## rhombohedral indium aluminum phosphide InAlP$_{2}$ (space group R3m), ε$_{biax}$ = +3% in the (11$\bar{2}$0) plane
PET-OMat-S+D3(BJ) (machine-learned potential) results
E$_{strain}$: 19.17 meV per atom
average in-plane normal stress (+ tensile, − compressive): 4.348 GPa

## trigonal SnWSSe$_{3}$ (space group P3m1)
rVV10 results
V/N: 23.1 Å^3/atom

## WMoSi2C4 (space group P3m1), +1% uniaxial strain along [0001]
DFT-PBEsol results
remark: without LO-TO splitting
highest optical phonon frequency at Γ: 803 cm^-1

## half-Heusler TiRhBi
DFT-PBEsol results
bulk modulus: 139 GPa

## CrB-type strontium monosilicide
HISS results
density of electronic states g(E) within roughly 0.2 eV on either side of the Fermi level: 0.220 states/eV per atom

## K2LaTlI6 (space group R3)
PET-OMAD-S (machine-learned potential) results
bulk modulus: 12 GPa

## tetragonal intermetallic PtIn$_{6}$ (space group P4/mmm)
BEEF-vdW results
remark: doubtful
density of electronic states g(E) within roughly 0.2 eV on either side of the Fermi level: 0.542 states/eV per atom

## Rb4ClBr3 (space group Pm-3m)
PET-MAD-S 1.6 (machine-learned potential) results
modulus of rigidity (Hill average): 7.94 GPa
VRH-averaged elastic modulus E: 19.85 GPa
elastic tensor component C$_{11}$: 33.99 GPa
elastic tensor component C$_{12}$: 2.80 GPa
elastic tensor component C$_{44}$: 4.87 GPa
polycrystalline Poisson's ratio ν (Hill average): 0.249

## cubic cesium sodium iridium chloride Cs$_{2}$NaIrCl$_{6}$ (space group Fm$\bar{3}$m), +1.6% uniaxial strain parallel to [110]
r2SCANh results
theoretical bandgap energy: 2.81 eV

## Ti4WMo3C4 (space group R3m)
r2SCAN+SOC results
density of electronic states g(E) within roughly 0.4 eV on either side of the Fermi level: 0.673 states/eV per atom

## CsCl-type cesium iodide (space group Pm$\bar{3}$m)
PET-OMAD-S (machine-learned potential) results
modulus of rigidity (Hill average): 8.13 GPa
VRH-averaged elastic modulus E: 19.92 GPa
elastic tensor component C$_{11}$: 25.14 GPa
elastic tensor component C$_{12}$: 5.59 GPa
elastic tensor component C$_{44}$: 7.18 GPa
polycrystalline Poisson's ratio ν (Hill average): 0.226
lab value: shear modulus = 7.4 GPa (298 K, Hill average of single-crystal elastic constants, ultrasonic), Young's modulus = 18 GPa, C11 = 24.6 GPa (B2, single crystal, 298 K), C12 = 6.6 GPa (CsCl structure, 298 K, adiabatic), C44 = 6.3 GPa (293 K), Poisson's ratio = 0.254 (CsCl type, 295 K, Hill average of measured single-crystal constants, ultrasonic pulse)

## NiO2F2 (space group P-1), on the lattice of PdO2F2
r2SCAN+rVV10 results
theoretical min. direct gap: 0.953 eV

## delafossite ScCuO2 (space group R-3m), +0.5% biaxial strain in the (11-20) plane
DFT-PBEsol results
V/N: 12.6 Å^3/atom
lab value: unstrained ScCuO2 (R-3m): volume = 12.75 Å³/atom (diffraction)

## monoclinic PbSiO$_{4}$ (space group P2/c)
DFT-PBEsol results
remark: without LO-TO splitting
highest optical phonon frequency at Γ: 793 cm^-1

## monoclinic Cu$_{2}$MnSnOSe$_{3}$ (space group Cm)
PBEsol+SOC results
total magnetic moment per atom: 0.62 μB/atom

## orthorhombic titanium silicide Ti$_{2}$Si (space group Immm), lattice fixed to that of Ti$_{2}$Ga
DFT-r2SCAN results
density of electronic states g(E) within roughly 0.2 eV on either side of the Fermi level: 0.743 states/eV per atom
Fermi-surface average of v$_{F}$: 3.334 10⁵ m/s
Drude ħω_p (rms average over x, y and z): 4.149 eV
⟨ρλ⟩ (orientational average): 11.77 10⁻¹⁶ Ω m²